Calculated properties

FeMnNiPt [P4/mmm] / WC / net magnetization 1.74 μ_B/atom
Sr₂TiRuO₆ [I4/m], +0.8% (001) biaxial strain / DFT (LDA) / net magnetization 0.17 μ_B/atom
Mn₃Ni₃Sn₂ [Pm], +2.4% axial strain in the [100] direction / DFT-r2SCAN / net magnetization 0.61 μ_B/atom; vs experiment: unstrained Ni1.5Mn1.5Sn (alloy, Fm-3m): saturation moment per atom 1 μB (3 K, SQUID M(H) extrapolated from 7 T to zero field)
MoFeNi2P2 [Amm2] / DFT-PBEsol / net magnetization 0.29 μ_B/atom
Na2VO3 [Cmc21], on the lattice of Na2SiO3 / DFT-PBE / net magnetization 0.17 μ_B/atom
IrCo₃ [P6̄m2], -2% (0001) biaxial strain / WC / net magnetization 1.19 μ_B/atom
FeBr₂, isolated sheet, +2% equibiaxial in-plane strain / DFT-HSE06 / net magnetization 1.33 μ_B/atom
FeGaO2Cl2, sheet / PBE+U / net magnetization 0.00 μ_B/atom
FeNiB [Fmmm], -1% biaxial strain in the (010) plane / DFT (LDA) / net magnetization 0.67 μ_B/atom
LiCuCrF₆ [P4₂nm] / DFT-r2SCAN / net magnetization 0.22 μ_B/atom
KCuCl₃ [Pm3̄m], constrained to the KCdCl₃ lattice / optB88-vdW / net magnetization 0.00 μ_B/atom
FePd [Pm3̄m], at 4.5 gigapascals / DFT (LDA) (remark: not the ground state) / net magnetization 1.64 μ_B/atom; vs experiment: FePd (disordered fcc, Fm-3m) at ambient pressure: saturation moment per atom 1.5 μB (298 K, atomically disordered)